C2H2F5N3S (P21/c): theory against experiment

### Volume
| source | value | notes |
|---|---|---|
| r2SCAN+rVV10 | 10.91 Å³/atom | calculated |
| experiment | 11.42 Å³/atom | 90 K, diffraction |